Calculated properties

| crystal | symmetry | case | experiment | theory | calculated E_gap [eV] |
|---|---|---|---|---|---|
| Ga2Y2ScN5 | #160 | with the lattice vectors of ScIn2Ga2N5 | - | DFT-HSE06 | 2.8 |
| Al3Rh2Ta | #99 | - | - | WC | 0.0 |
| BiY2O2 | #139 | uniaxial strain ε = +1.5% along [100] | unstrained BiY2O2 (I4/mmm): band gap = 0 eV (a metal, no gap) | DFT-HSE06 | 0.0 |
| tetragonal WBaO4 | - | - | - | DD-r2SCANH+SOC | 7.9 |
| Al2In4NSb5 | #6 | - | - | DFT-HSE06 | 0.0 |
| Pd3PtNb2 | #25 | - | - | DFT-PBEsol | 0.0 |
| AgF2H | #194 | - | - | HISS | 4.6 |
| CdI2-type SiS2 | #164 | +3% equibiaxial strain in (0001), other strain components zero | - | DSH | 2.7 |
| Cd2GeSiSb4 | I-4 | - | - | DFT-PBEsol | 0.0 |
| ZnCN2 | #122 | - | band gap = 4.32 eV (indirect gap) | DFT-HSE06 | 4.9 |
| Zn2HgMgS4 | #160 | +1.2% equibiaxial strain in (0001) | - | DFT-r2SCAN | 1.4 |
| AlPd3 | R-3m | - | - | DFT (LDA) | 0.0 |
| Na2RbPS4 | I-42m | - | - | DD-r2SCANH | 5.0 |
| FeMnLa2O6 | #148 | - | - | r2SCAN+rVV10 | 0.0 |
| hexagonal BN | - | uniaxial strain ε = +1.2% along [1-100] | unstrained BN (h-BN, P63/mmc): band gap = 5.9 eV (approximate) | evGW0@r2SCAN | 6.1 |
| HfSb2 | #129 | - | - | HISS+SOC | 0.0 |